At the GGA-PBEsol level, orthorhombic manganese aluminum silicide (MnAlSi) [Pnma, #62] shows an atomic volume of 11.9 A^3/atom.

According to r2SCAN meta-GGA, tetragonal NiGe (nickel monogermanide) [P4/nmm, #129] has an atomic volume of 13.0 A^3/atom. Experimentally, NiGe (Pnma) has a volume of 13.40 Å³/atom (diffraction).

According to PET-OMAD-S (machine-learned potential), tetragonal AgIn2AsTe2 [I-4m2, #119] has an atomic volume of 31.5 A^3/atom.

According to HSEsol, hexagonal calcium rhodium germanide (CaRh3Ge2) [P6/mmm, #191] has an atomic volume of 16.6 A^3/atom.